Relaxed structures from a DFT study of Pd on W's site in WS2 (P63/mmc)

They can include metastable forms and reference structures, such as a clean host or a free molecule. Learned potentials proposed many of the starting structures, and made any amorphous part.

A periodic cell (PdS36W17, charge -2), relaxed in r2SCAN+rVV10 with forces of up to 0.17 eV/Å left:
54
Lattice="9.5115 0 0 4.7557 8.2372 0 0 0 12.4942" pbc="T T T"
S 1.744 0.876 1.512
S 4.763 0.89 1.479
S 7.779 0.896 1.507
S 7.974 6.367 1.538
S 9.49 3.606 1.644
S 3.166 3.698 1.566
S 6.336 3.711 1.562
S 11.06 6.348 1.558
S 4.761 6.444 1.555
Pd 9.508 1.252 3.003
W 3.285 1.859 3.102
W 6.221 1.875 3.101
W 4.752 4.613 3.116
W 6.45 7.308 3.091
W 9.507 7.314 3.117
W 12.595 7.312 3.092
W 7.9 4.603 3.155
W 11.101 4.569 3.158
S 1.66 0.939 4.604
S 7.865 0.963 4.598
S 4.76 6.473 4.644
S 4.763 0.893 4.731
S 3.187 3.685 4.686
S 6.316 3.695 4.686
S 7.946 6.425 4.705
S 11.088 6.407 4.685
S 9.49 3.747 4.759
S 3.171 1.842 7.795
S 6.342 1.842 7.795
S 9.511 1.84 7.792
S 4.755 4.59 7.791
S 7.927 4.585 7.79
S 11.095 4.584 7.788
S 6.34 7.332 7.794
S 9.514 7.332 7.793
S 12.68 7.334 7.793
W 1.589 0.929 9.357
W 4.76 0.93 9.357
W 7.931 0.929 9.358
W 3.172 3.677 9.355
W 6.345 3.678 9.355
W 9.515 3.675 9.354
W 4.759 6.421 9.356
W 7.93 6.417 9.354
W 11.101 6.415 9.356
S 3.171 1.842 10.917
S 6.341 1.843 10.918
S 9.512 1.84 10.921
S 4.755 4.588 10.919
S 7.928 4.583 10.919
S 11.092 4.583 10.921
S 6.343 7.329 10.916
S 9.512 7.328 10.916
S 12.68 7.33 10.919

A periodic cell (PdS36W17), relaxed in r2SCAN+rVV10 with forces of up to 0.18 eV/Å left:
54
Lattice="9.5115 0 0 4.7557 8.2372 0 0 0 12.4942" pbc="T T T"
S 1.76 0.78 1.506
S 4.786 0.881 1.547
S 7.963 6.366 1.533
S 7.915 0.963 1.601
S 3.102 3.628 1.591
S 6.281 3.686 1.557
S 9.472 3.705 1.578
S 4.744 6.412 1.581
S 11.097 6.404 1.558
Pd 9.646 1.322 3.108
W 3.199 1.764 3.123
W 6.275 1.886 3.125
W 4.703 4.566 3.126
W 7.846 4.577 3.132
W 11.003 4.591 3.132
W 6.437 7.251 3.12
W 9.523 7.29 3.125
W 12.637 7.325 3.121
S 7.927 0.972 4.633
S 1.748 0.788 4.727
S 4.782 0.88 4.7
S 3.106 3.625 4.663
S 6.277 3.684 4.7
S 9.473 3.725 4.698
S 4.744 6.416 4.664
S 7.959 6.375 4.719
S 11.1 6.411 4.693
S 3.167 1.818 7.813
S 6.336 1.82 7.813
S 9.509 1.819 7.811
S 4.747 4.565 7.812
S 7.922 4.563 7.811
S 11.09 4.564 7.809
S 6.336 7.307 7.814
S 9.508 7.31 7.813
S 12.676 7.311 7.811
W 1.587 0.907 9.371
W 4.758 0.908 9.371
W 7.929 0.909 9.37
W 3.169 3.655 9.37
W 6.341 3.656 9.371
W 9.513 3.655 9.369
W 4.755 6.4 9.371
W 7.928 6.397 9.37
W 11.098 6.398 9.37
S 3.167 1.818 10.928
S 6.337 1.819 10.928
S 9.508 1.819 10.928
S 4.747 4.565 10.928
S 7.923 4.562 10.929
S 11.09 4.563 10.93
S 6.336 7.307 10.927
S 9.508 7.308 10.928
S 12.675 7.311 10.929

A periodic cell (PdS36W17, charge -1, atomic moments summing to 0.8 μB), relaxed in r2SCAN+rVV10 with forces of up to 0.17 eV/Å left:
54
Lattice="9.5115 0 0 4.7557 8.2372 0 0 0 12.4942" pbc="T T T"
S 1.767 0.833 1.474
S 4.78 0.887 1.494
S 7.809 0.911 1.51
S 7.977 6.354 1.541
S 3.136 3.681 1.58
S 6.324 3.711 1.567
S 4.752 6.433 1.555
S 11.069 6.368 1.554
S 9.495 3.61 1.667
Pd 9.549 1.29 2.976
W 3.264 1.823 3.096
W 6.242 1.886 3.104
W 4.735 4.604 3.118
W 6.444 7.298 3.083
W 9.519 7.312 3.119
W 12.609 7.328 3.091
W 7.88 4.594 3.174
W 11.058 4.598 3.166
S 1.672 0.904 4.618
S 7.908 0.989 4.584
S 4.755 6.468 4.639
S 4.77 0.894 4.715
S 3.157 3.662 4.672
S 6.294 3.696 4.698
S 7.941 6.432 4.708
S 11.1 6.434 4.694
S 9.485 3.788 4.78
S 3.169 1.84 7.795
S 6.341 1.841 7.795
S 9.511 1.839 7.794
S 4.752 4.589 7.793
S 7.925 4.584 7.792
S 11.095 4.585 7.791
S 6.339 7.331 7.796
S 9.512 7.331 7.794
S 12.68 7.334 7.793
W 1.588 0.928 9.357
W 4.76 0.928 9.355
W 7.931 0.929 9.357
W 3.172 3.676 9.355
W 6.343 3.677 9.355
W 9.515 3.674 9.353
W 4.757 6.421 9.355
W 7.93 6.417 9.354
W 11.1 6.417 9.355
S 3.171 1.841 10.915
S 6.34 1.842 10.915
S 9.511 1.84 10.919
S 4.753 4.587 10.916
S 7.927 4.582 10.916
S 11.093 4.583 10.918
S 6.341 7.327 10.915
S 9.511 7.328 10.914
S 12.679 7.33 10.916

A periodic cell (PdS36W17, charge +1, atomic moments summing to 0.9 μB), relaxed in r2SCAN+rVV10 with forces of up to 0.22 eV/Å left:
54
Lattice="9.5115 0 0 4.7557 8.2372 0 0 0 12.4942" pbc="T T T"
S 1.716 0.812 1.525
S 7.952 6.386 1.531
S 4.773 0.878 1.554
S 7.89 0.924 1.577
S 3.127 3.634 1.582
S 6.317 3.667 1.566
S 9.482 3.731 1.558
S 4.751 6.401 1.576
S 11.096 6.404 1.554
Pd 9.584 1.357 3.115
W 3.192 1.781 3.124
W 6.289 1.847 3.128
W 4.724 4.557 3.126
W 7.888 4.597 3.133
W 11.024 4.586 3.122
W 6.416 7.264 3.121
W 9.518 7.291 3.125
W 12.639 7.313 3.122
S 1.71 0.815 4.716
S 4.77 0.877 4.697
S 7.897 0.928 4.665
S 3.123 3.635 4.667
S 6.315 3.666 4.691
S 9.481 3.744 4.704
S 4.75 6.403 4.67
S 7.95 6.393 4.72
S 11.097 6.403 4.692
S 3.169 1.817 7.815
S 6.336 1.817 7.815
S 9.509 1.817 7.813
S 4.751 4.563 7.815
S 7.923 4.562 7.812
S 11.091 4.562 7.811
S 6.338 7.306 7.815
S 9.508 7.31 7.814
S 12.679 7.309 7.813
W 1.588 0.907 9.371
W 4.759 0.908 9.372
W 7.93 0.908 9.37
W 3.171 3.654 9.37
W 6.344 3.655 9.37
W 9.514 3.655 9.369
W 4.757 6.4 9.372
W 7.929 6.397 9.369
W 11.099 6.398 9.369
S 3.166 1.817 10.928
S 6.339 1.818 10.927
S 9.508 1.819 10.927
S 4.75 4.563 10.927
S 7.924 4.563 10.927
S 11.09 4.564 10.927
S 6.338 7.308 10.926
S 9.508 7.307 10.926
S 12.675 7.31 10.926

A periodic cell (PdS36W17, charge +1, net moment 1 μB), relaxed in HSE06 with forces of up to 0.10 eV/Å left:
54
Lattice="9.5115 0 0 4.7557 8.2372 0 0 0 12.4942" pbc="T T T"
S 1.767 0.792 1.455
S 4.783 0.89 1.539
S 7.849 0.904 1.511
S 7.974 6.358 1.549
S 3.102 3.658 1.604
S 6.328 3.695 1.592
S 4.745 6.4 1.556
S 11.078 6.383 1.567
S 9.482 3.648 1.683
Pd 9.599 1.395 2.934
W 3.201 1.782 3.095
W 6.29 1.86 3.103
W 4.717 4.579 3.121
W 6.417 7.285 3.074
W 9.524 7.314 3.123
W 12.638 7.333 3.087
W 7.891 4.619 3.193
W 11.018 4.616 3.181
S 1.659 0.873 4.615
S 7.963 0.997 4.567
S 4.751 6.445 4.63
S 4.771 0.902 4.67
S 3.127 3.637 4.662
S 6.295 3.674 4.688
S 7.93 6.456 4.708
S 11.116 6.464 4.687
S 9.476 3.865 4.802
S 3.169 1.836 7.807
S 6.34 1.837 7.807
S 9.511 1.837 7.807
S 4.753 4.584 7.806
S 7.923 4.584 7.807
S 11.095 4.584 7.805
S 6.339 7.33 7.808
S 9.511 7.33 7.807
S 12.681 7.332 7.806
W 1.589 0.927 9.356
W 4.76 0.927 9.354
W 7.931 0.928 9.355
W 3.173 3.673 9.354
W 6.343 3.674 9.354
W 9.515 3.674 9.352
W 4.758 6.419 9.354
W 7.93 6.417 9.354
W 11.101 6.418 9.353
S 3.171 1.839 10.901
S 6.34 1.839 10.901
S 9.511 1.84 10.903
S 4.752 4.583 10.902
S 7.926 4.582 10.901
S 11.093 4.584 10.902
S 6.34 7.326 10.901
S 9.511 7.327 10.9
S 12.679 7.329 10.901

A periodic cell (PdS36W17), relaxed in HSE06 with forces of up to 0.14 eV/Å left:
54
Lattice="9.5115 0 0 4.7557 8.2372 0 0 0 12.4942" pbc="T T T"
S 1.804 0.775 1.447
S 4.801 0.896 1.538
S 7.867 0.934 1.539
S 3.091 3.656 1.604
S 6.292 3.713 1.578
S 7.983 6.341 1.55
S 4.739 6.415 1.566
S 11.081 6.39 1.568
S 9.48 3.628 1.698
Pd 9.642 1.347 2.953
W 3.214 1.779 3.093
W 6.279 1.908 3.109
W 4.701 4.588 3.121
W 6.439 7.274 3.074
W 9.528 7.311 3.121
W 12.63 7.343 3.093
W 7.844 4.59 3.182
W 11.002 4.62 3.176
S 7.978 1.023 4.55
S 1.698 0.846 4.626
S 4.75 6.457 4.624
S 4.782 0.904 4.673
S 3.114 3.633 4.655
S 6.26 3.696 4.699
S 7.937 6.432 4.701
S 11.112 6.463 4.687
S 9.469 3.834 4.778
S 3.168 1.838 7.807
S 6.34 1.839 7.807
S 9.511 1.838 7.807
S 4.75 4.587 7.806
S 7.923 4.584 7.806
S 11.094 4.585 7.804
S 6.338 7.33 7.809
S 9.511 7.33 7.807
S 12.679 7.333 7.806
W 1.589 0.928 9.356
W 4.76 0.928 9.354
W 7.931 0.929 9.355
W 3.171 3.675 9.353
W 6.343 3.675 9.354
W 9.514 3.674 9.352
W 4.757 6.42 9.354
W 7.929 6.417 9.353
W 11.1 6.418 9.354
S 3.171 1.84 10.9
S 6.339 1.84 10.901
S 9.511 1.84 10.903
S 4.75 4.585 10.901
S 7.925 4.582 10.901
S 11.092 4.584 10.902
S 6.339 7.326 10.9
S 9.511 7.329 10.9
S 12.678 7.33 10.902

A periodic cell (PdS36W17, charge -3, net moment 1 μB), relaxed in HSE06:
54
Lattice="9.5115 0 0 4.7557 8.2372 0 0 0 12.4942" pbc="T T T"
S 4.766 0.879 1.5
S 1.698 0.881 1.59
S 7.827 0.906 1.596
S 3.164 3.661 1.583
S 6.33 3.676 1.578
S 9.494 3.699 1.565
S 4.757 6.421 1.594
S 7.958 6.385 1.552
S 11.068 6.379 1.558
Pd 9.505 1.204 3.134
W 3.283 1.817 3.124
W 6.219 1.841 3.126
W 4.747 4.582 3.123
W 7.914 4.592 3.118
W 11.085 4.581 3.12
W 6.44 7.264 3.126
W 9.506 7.312 3.123
W 12.591 7.266 3.126
S 1.699 0.876 4.661
S 4.762 0.875 4.748
S 7.819 0.902 4.663
S 3.161 3.663 4.662
S 6.334 3.68 4.664
S 9.497 3.683 4.666
S 4.757 6.419 4.657
S 7.961 6.38 4.691
S 11.067 6.374 4.688
S 3.172 1.825 7.822
S 6.34 1.817 7.817
S 9.513 1.825 7.817
S 4.758 4.57 7.816
S 7.925 4.565 7.818
S 11.092 4.566 7.815
S 6.338 7.31 7.822
S 9.513 7.311 7.818
S 12.678 7.317 7.817
W 1.589 0.91 9.369
W 4.762 0.906 9.372
W 7.931 0.914 9.372
W 6.343 3.649 9.371
W 3.174 3.663 9.371
W 9.514 3.658 9.372
W 4.755 6.403 9.371
W 7.929 6.399 9.372
W 11.098 6.397 9.371
S 3.171 1.825 10.92
S 6.34 1.818 10.928
S 9.515 1.823 10.925
S 4.758 4.57 10.925
S 7.924 4.564 10.924
S 11.093 4.566 10.926
S 6.338 7.313 10.921
S 9.513 7.31 10.925
S 12.678 7.316 10.924

A periodic cell (PdS36W17, charge +2), relaxed in HSE06:
54
Lattice="9.5115 0 0 4.7557 8.2372 0 0 0 12.4942" pbc="T T T"
S 9.483 3.879 1.428
S 7.927 6.468 1.52
S 11.117 6.471 1.534
S 1.644 0.892 1.613
S 4.769 0.906 1.559
S 7.936 0.973 1.645
S 3.143 3.643 1.566
S 6.328 3.663 1.556
S 4.754 6.435 1.596
W 7.92 4.645 3.046
W 11.033 4.623 3.042
W 3.203 1.79 3.13
W 6.295 1.831 3.139
W 4.742 4.568 3.111
W 6.403 7.289 3.149
W 9.522 7.321 3.107
W 12.639 7.325 3.137
Pd 9.556 1.427 3.28
S 3.111 3.667 4.623
S 6.36 3.683 4.637
S 9.495 3.686 4.566
S 4.767 0.89 4.695
S 7.845 0.889 4.725
S 4.749 6.395 4.672
S 7.968 6.381 4.685
S 11.078 6.386 4.663
S 1.741 0.813 4.754
S 3.174 1.839 7.827
S 6.338 1.836 7.828
S 9.512 1.839 7.822
S 4.756 4.583 7.828
S 7.927 4.582 7.822
S 11.093 4.581 7.822
S 6.34 7.325 7.826
S 9.508 7.331 7.825
S 12.683 7.329 7.825
W 1.589 0.927 9.369
W 4.761 0.928 9.373
W 7.933 0.929 9.368
W 3.174 3.674 9.371
W 6.347 3.674 9.37
W 9.515 3.675 9.369
W 4.761 6.42 9.373
W 7.931 6.416 9.368
W 11.099 6.419 9.366
S 3.166 1.837 10.916
S 6.343 1.838 10.916
S 9.511 1.839 10.913
S 4.754 4.584 10.915
S 7.926 4.586 10.914
S 11.093 4.587 10.912
S 6.341 7.331 10.914
S 9.51 7.327 10.912
S 12.678 7.332 10.913

A periodic cell (PdS36W17, charge -4), relaxed in HSE06 with forces of up to 0.13 eV/Å left:
54
Lattice="9.5115 0 0 4.7557 8.2372 0 0 0 12.4942" pbc="T T T"
S 4.769 0.887 1.492
S 7.957 6.399 1.55
S 11.064 6.401 1.547
S 1.691 0.891 1.598
S 7.831 0.91 1.606
S 3.161 3.66 1.583
S 6.333 3.678 1.579
S 9.499 3.725 1.56
S 4.757 6.42 1.598
W 3.291 1.809 3.123
W 6.215 1.841 3.128
W 4.748 4.583 3.124
W 7.923 4.607 3.112
W 11.081 4.61 3.112
W 6.438 7.26 3.129
W 9.507 7.33 3.123
W 12.584 7.257 3.131
Pd 9.503 1.192 3.15
S 1.704 0.875 4.665
S 7.811 0.899 4.676
S 3.151 3.664 4.655
S 6.342 3.685 4.66
S 9.503 3.693 4.651
S 4.756 6.414 4.661
S 7.964 6.387 4.693
S 11.06 6.388 4.698
S 4.765 0.886 4.758
S 3.176 1.837 7.823
S 6.334 1.806 7.795
S 9.52 1.835 7.812
S 4.773 4.577 7.813
S 7.915 4.573 7.823
S 11.088 4.573 7.809
S 6.332 7.318 7.823
S 9.517 7.311 7.806
S 12.672 7.333 7.81
W 1.592 0.917 9.365
W 4.77 0.892 9.369
W 7.923 0.935 9.371
W 6.339 3.614 9.371
W 3.178 3.686 9.368
W 9.514 3.663 9.371
W 4.749 6.413 9.37
W 7.933 6.42 9.373
W 11.091 6.401 9.368
S 3.176 1.838 10.915
S 6.331 1.81 10.948
S 9.525 1.834 10.926
S 4.772 4.579 10.928
S 7.916 4.572 10.917
S 11.091 4.576 10.926
S 6.332 7.324 10.919
S 9.521 7.313 10.936
S 12.671 7.332 10.926

A periodic cell (PdS36W17, charge -2, net moment 2 μB), relaxed in HSE06:
54
Lattice="9.5115 0 0 4.7557 8.2372 0 0 0 12.4942" pbc="T T T"
S 4.78 0.873 1.498
S 11.079 6.418 1.544
S 1.711 0.863 1.572
S 7.849 0.927 1.597
S 3.125 3.642 1.605
S 6.324 3.68 1.583
S 9.504 3.727 1.569
S 4.751 6.41 1.595
S 7.956 6.389 1.556
Pd 9.532 1.255 3.126
W 3.284 1.768 3.123
W 6.224 1.844 3.125
W 4.731 4.571 3.123
W 7.9 4.592 3.123
W 11.042 4.641 3.122
W 6.425 7.258 3.125
W 9.521 7.319 3.124
W 12.608 7.284 3.124
S 3.123 3.642 4.641
S 1.709 0.862 4.675
S 7.848 0.926 4.652
S 6.325 3.681 4.665
S 9.506 3.723 4.675
S 4.75 6.41 4.654
S 7.957 6.388 4.691
S 11.08 6.416 4.702
S 4.775 0.871 4.751
S 3.17 1.827 7.822
S 6.34 1.828 7.822
S 9.51 1.828 7.819
S 4.753 4.573 7.819
S 7.926 4.571 7.819
S 11.092 4.571 7.818
S 6.339 7.317 7.822
S 9.511 7.318 7.822
S 12.68 7.319 7.82
W 1.587 0.916 9.37
W 4.759 0.915 9.372
W 7.931 0.917 9.371
W 3.171 3.662 9.37
W 6.343 3.663 9.371
W 9.514 3.661 9.371
W 4.757 6.406 9.37
W 7.929 6.404 9.371
W 11.099 6.405 9.371
S 3.168 1.827 10.92
S 6.341 1.827 10.921
S 9.511 1.827 10.923
S 4.752 4.573 10.921
S 7.926 4.571 10.922
S 11.094 4.571 10.923
S 6.339 7.317 10.919
S 9.511 7.316 10.92
S 12.68 7.318 10.92

A periodic cell (PdS36W17, charge -2), relaxed in HSE06:
54
Lattice="9.5115 0 0 4.7557 8.2372 0 0 0 12.4942" pbc="T T T"
S 4.764 0.886 1.51
S 1.704 0.88 1.594
S 7.819 0.91 1.597
S 3.173 3.674 1.577
S 6.324 3.69 1.574
S 9.483 3.69 1.564
S 4.757 6.441 1.592
S 7.963 6.382 1.551
S 11.067 6.361 1.579
Pd 9.507 1.226 3.124
W 3.275 1.84 3.124
W 6.224 1.861 3.124
W 11.096 4.545 3.125
W 4.749 4.595 3.123
W 7.899 4.593 3.123
W 6.451 7.285 3.123
W 9.501 7.309 3.123
W 12.593 7.295 3.123
S 7.82 0.911 4.648
S 1.703 0.879 4.654
S 4.761 0.882 4.737
S 3.175 3.674 4.671
S 6.325 3.69 4.672
S 9.484 3.687 4.681
S 4.758 6.441 4.655
S 7.963 6.381 4.695
S 11.068 6.361 4.668
S 3.17 1.829 7.823
S 6.341 1.829 7.822
S 9.51 1.828 7.819
S 4.754 4.575 7.82
S 7.927 4.572 7.818
S 11.094 4.572 7.817
S 6.34 7.318 7.821
S 9.512 7.319 7.821
S 12.679 7.319 7.821
W 1.588 0.916 9.37
W 4.759 0.916 9.372
W 7.931 0.916 9.371
W 3.171 3.663 9.371
W 6.345 3.664 9.371
W 9.514 3.662 9.371
W 4.758 6.408 9.371
W 7.929 6.404 9.37
W 11.1 6.403 9.372
S 3.169 1.827 10.921
S 6.341 1.828 10.921
S 9.511 1.827 10.923
S 4.754 4.575 10.922
S 7.926 4.571 10.923
S 11.093 4.571 10.925
S 6.341 7.318 10.92
S 9.511 7.316 10.92
S 12.68 7.319 10.921

A periodic cell (PdS36W17, net moment 2 μB), relaxed in HSE06 with forces of up to 0.18 eV/Å left:
54
Lattice="9.5115 0 0 4.7557 8.2372 0 0 0 12.4942" pbc="T T T"
S 1.733 0.844 1.497
S 4.761 0.883 1.518
S 7.796 0.876 1.499
S 3.143 3.682 1.595
S 6.357 3.692 1.593
S 4.757 6.415 1.56
S 7.968 6.37 1.551
S 11.064 6.362 1.567
S 9.491 3.64 1.673
Pd 9.513 1.342 2.955
W 3.237 1.823 3.096
W 6.264 1.837 3.096
W 4.747 4.592 3.118
W 6.421 7.304 3.083
W 9.511 7.312 3.121
W 12.617 7.315 3.085
W 7.921 4.623 3.181
W 11.071 4.6 3.177
S 1.636 0.92 4.593
S 7.902 0.957 4.58
S 4.757 6.454 4.629
S 4.761 0.896 4.688
S 3.171 3.661 4.668
S 6.326 3.669 4.672
S 11.102 6.442 4.684
S 7.932 6.453 4.702
S 9.49 3.834 4.789
S 3.17 1.839 7.808
S 6.342 1.839 7.808
S 9.512 1.838 7.807
S 4.756 4.587 7.807
S 7.925 4.585 7.806
S 11.097 4.584 7.805
S 6.34 7.332 7.808
S 9.512 7.331 7.808
S 12.683 7.332 7.807
W 1.589 0.929 9.357
W 4.761 0.928 9.355
W 7.932 0.929 9.357
W 3.175 3.675 9.355
W 6.346 3.675 9.355
W 9.516 3.674 9.353
W 4.76 6.42 9.355
W 7.931 6.418 9.354
W 11.102 6.418 9.354
S 3.172 1.841 10.902
S 6.341 1.84 10.903
S 9.512 1.841 10.905
S 4.755 4.585 10.903
S 7.928 4.583 10.903
S 11.095 4.583 10.903
S 6.342 7.328 10.902
S 9.512 7.328 10.901
S 12.681 7.329 10.903

A periodic cell (PdS36W17, charge -1, net moment 3 μB), relaxed in HSE06 with forces of up to 0.13 eV/Å left:
54
Lattice="9.5115 0 0 4.7557 8.2372 0 0 0 12.4942" pbc="T T T"
S 4.763 0.88 1.533
S 7.945 6.408 1.55
S 11.08 6.413 1.549
S 1.675 0.869 1.567
S 7.849 0.9 1.57
S 3.142 3.649 1.592
S 6.353 3.661 1.589
S 9.499 3.74 1.566
S 4.755 6.39 1.587
Pd 9.504 1.31 3.12
W 3.232 1.796 3.123
W 6.267 1.817 3.124
W 4.745 4.56 3.124
W 7.938 4.621 3.126
W 11.062 4.622 3.124
W 6.398 7.265 3.124
W 9.511 7.314 3.124
W 12.627 7.275 3.123
S 1.671 0.871 4.677
S 4.761 0.88 4.714
S 7.851 0.902 4.673
S 3.142 3.649 4.655
S 6.353 3.66 4.66
S 9.5 3.744 4.687
S 4.754 6.391 4.661
S 7.945 6.41 4.699
S 11.082 6.414 4.698
S 3.17 1.826 7.822
S 6.34 1.826 7.822
S 9.511 1.827 7.82
S 4.755 4.571 7.82
S 7.926 4.571 7.819
S 11.093 4.571 7.818
S 6.339 7.316 7.823
S 9.51 7.317 7.822
S 12.681 7.317 7.821
W 1.588 0.915 9.37
W 4.759 0.914 9.371
W 7.931 0.915 9.371
W 3.173 3.662 9.37
W 6.344 3.661 9.371
W 9.514 3.662 9.371
W 4.758 6.405 9.371
W 7.929 6.403 9.371
W 11.1 6.404 9.37
S 3.169 1.827 10.919
S 6.341 1.826 10.921
S 9.511 1.827 10.921
S 4.754 4.571 10.921
S 7.926 4.57 10.922
S 11.094 4.571 10.922
S 6.34 7.316 10.919
S 9.511 7.316 10.919
S 12.68 7.317 10.919

A periodic cell (PdS36W17, charge -1, net moment 1 μB), relaxed in HSE06:
54
Lattice="9.5115 0 0 4.7557 8.2372 0 0 0 12.4942" pbc="T T T"
S 4.775 0.879 1.522
S 7.961 6.376 1.548
S 1.725 0.845 1.566
S 7.852 0.924 1.603
S 3.139 3.656 1.595
S 6.309 3.687 1.571
S 9.493 3.712 1.569
S 4.751 6.433 1.594
S 11.077 6.388 1.567
Pd 9.549 1.261 3.119
W 3.264 1.8 3.123
W 6.243 1.87 3.124
W 4.733 4.584 3.124
W 7.871 4.581 3.126
W 11.044 4.591 3.126
W 6.448 7.276 3.122
W 9.513 7.302 3.124
W 12.602 7.311 3.122
S 7.856 0.926 4.639
S 1.721 0.847 4.676
S 4.773 0.877 4.725
S 3.14 3.654 4.654
S 6.307 3.687 4.679
S 9.493 3.717 4.686
S 4.751 6.434 4.652
S 7.96 6.378 4.7
S 11.079 6.39 4.681
S 3.169 1.827 7.823
S 6.339 1.828 7.823
S 9.51 1.827 7.82
S 4.752 4.574 7.821
S 7.925 4.571 7.82
S 11.094 4.572 7.819
S 6.339 7.317 7.823
S 9.511 7.318 7.823
S 12.679 7.319 7.821
W 1.587 0.915 9.37
W 4.758 0.915 9.372
W 7.93 0.916 9.371
W 3.171 3.662 9.37
W 6.343 3.663 9.371
W 9.514 3.661 9.37
W 4.757 6.407 9.371
W 7.929 6.404 9.37
W 11.1 6.404 9.371
S 3.168 1.827 10.919
S 6.34 1.827 10.919
S 9.51 1.827 10.921
S 4.752 4.573 10.92
S 7.925 4.571 10.921
S 11.094 4.571 10.921
S 6.339 7.317 10.918
S 9.511 7.315 10.918
S 12.679 7.318 10.92

A periodic cell (PdS36W17, charge +1, net moment 1 μB), relaxed in DD-RSH-CAM with forces of up to 0.13 eV/Å left:
54
Lattice="9.5115 0 0 4.7557 8.2372 0 0 0 12.4942" pbc="T T T"
S 1.767 0.794 1.456
S 4.783 0.891 1.538
S 7.848 0.904 1.508
S 7.973 6.359 1.546
S 3.105 3.66 1.599
S 6.329 3.695 1.589
S 4.746 6.4 1.552
S 11.078 6.383 1.565
S 9.482 3.651 1.677
Pd 9.595 1.393 2.935
W 3.201 1.787 3.095
W 6.292 1.862 3.103
W 4.719 4.58 3.121
W 6.414 7.285 3.074
W 9.524 7.314 3.122
W 12.639 7.331 3.087
W 7.892 4.618 3.192
W 11.02 4.612 3.18
S 1.66 0.873 4.617
S 7.963 0.996 4.571
S 4.751 6.444 4.634
S 4.772 0.903 4.671
S 3.13 3.64 4.667
S 6.296 3.675 4.691
S 7.929 6.456 4.71
S 11.116 6.463 4.688
S 9.477 3.864 4.804
S 3.169 1.836 7.805
S 6.34 1.837 7.805
S 9.511 1.837 7.805
S 4.752 4.584 7.804
S 7.923 4.583 7.805
S 11.095 4.584 7.803
S 6.339 7.329 7.806
S 9.511 7.33 7.805
S 12.681 7.331 7.804
W 1.589 0.927 9.356
W 4.759 0.927 9.354
W 7.931 0.928 9.355
W 3.173 3.673 9.354
W 6.343 3.674 9.354
W 9.515 3.674 9.352
W 4.758 6.419 9.355
W 7.93 6.417 9.354
W 11.101 6.418 9.353
S 3.17 1.839 10.904
S 6.339 1.839 10.903
S 9.51 1.839 10.906
S 4.752 4.583 10.904
S 7.926 4.582 10.904
S 11.093 4.583 10.904
S 6.34 7.326 10.903
S 9.511 7.327 10.903
S 12.678 7.329 10.904

A periodic cell (PdS36W17), relaxed in DD-RSH-CAM with forces of up to 0.16 eV/Å left:
54
Lattice="9.5115 0 0 4.7557 8.2372 0 0 0 12.4942" pbc="T T T"
S 1.803 0.777 1.448
S 4.8 0.897 1.536
S 7.867 0.933 1.536
S 7.982 6.344 1.547
S 3.094 3.658 1.599
S 6.294 3.713 1.575
S 4.739 6.415 1.562
S 11.08 6.389 1.566
S 9.48 3.631 1.692
Pd 9.638 1.347 2.955
W 3.213 1.786 3.093
W 6.281 1.907 3.108
W 4.703 4.589 3.121
W 6.436 7.274 3.074
W 9.526 7.312 3.12
W 12.631 7.34 3.093
W 7.847 4.591 3.182
W 11.004 4.616 3.175
S 1.699 0.847 4.628
S 7.977 1.02 4.554
S 4.75 6.456 4.628
S 4.782 0.905 4.674
S 3.117 3.635 4.659
S 6.263 3.696 4.701
S 7.936 6.433 4.704
S 11.111 6.461 4.687
S 9.47 3.833 4.78
S 3.168 1.838 7.805
S 6.34 1.839 7.805
S 9.511 1.838 7.805
S 4.75 4.586 7.804
S 7.922 4.584 7.803
S 11.094 4.585 7.802
S 6.338 7.33 7.806
S 9.511 7.33 7.804
S 12.679 7.332 7.803
W 1.588 0.927 9.356
W 4.76 0.928 9.354
W 7.931 0.929 9.355
W 3.171 3.675 9.353
W 6.342 3.675 9.354
W 9.514 3.674 9.352
W 4.757 6.42 9.354
W 7.929 6.417 9.353
W 11.1 6.418 9.354
S 3.171 1.84 10.903
S 6.338 1.84 10.903
S 9.51 1.84 10.906
S 4.75 4.584 10.904
S 7.925 4.582 10.904
S 11.092 4.583 10.905
S 6.339 7.326 10.903
S 9.51 7.328 10.903
S 12.678 7.33 10.904

A periodic cell (PdS36W17, charge -3, net moment 1 μB), relaxed in DD-RSH-CAM:
54
Lattice="9.5115 0 0 4.7557 8.2372 0 0 0 12.4942" pbc="T T T"
S 4.767 0.879 1.498
S 1.698 0.881 1.588
S 7.829 0.907 1.594
S 3.162 3.66 1.581
S 6.332 3.676 1.576
S 9.494 3.701 1.56
S 4.757 6.421 1.591
S 7.958 6.386 1.551
S 11.069 6.38 1.556
Pd 9.505 1.212 3.134
W 3.282 1.815 3.124
W 6.22 1.84 3.126
W 4.747 4.581 3.123
W 7.916 4.593 3.118
W 11.083 4.582 3.12
W 6.439 7.263 3.126
W 9.506 7.311 3.123
W 12.593 7.266 3.125
S 1.699 0.875 4.664
S 7.821 0.903 4.664
S 3.16 3.662 4.664
S 6.336 3.679 4.665
S 9.497 3.686 4.672
S 4.757 6.418 4.66
S 7.961 6.381 4.694
S 11.068 6.376 4.69
S 4.762 0.875 4.75
S 3.171 1.824 7.819
S 6.34 1.817 7.815
S 9.512 1.824 7.814
S 4.758 4.57 7.813
S 7.924 4.564 7.814
S 11.092 4.566 7.812
S 6.337 7.309 7.819
S 9.513 7.311 7.815
S 12.677 7.316 7.814
W 1.589 0.909 9.369
W 4.761 0.906 9.372
W 7.93 0.913 9.372
W 6.343 3.65 9.371
W 3.173 3.662 9.371
W 9.514 3.658 9.372
W 4.755 6.402 9.371
W 7.929 6.398 9.371
W 11.098 6.396 9.371
S 3.17 1.824 10.923
S 6.34 1.818 10.93
S 9.515 1.823 10.927
S 4.758 4.57 10.929
S 7.923 4.564 10.927
S 11.093 4.566 10.93
S 6.338 7.312 10.924
S 9.513 7.31 10.928
S 12.677 7.315 10.927
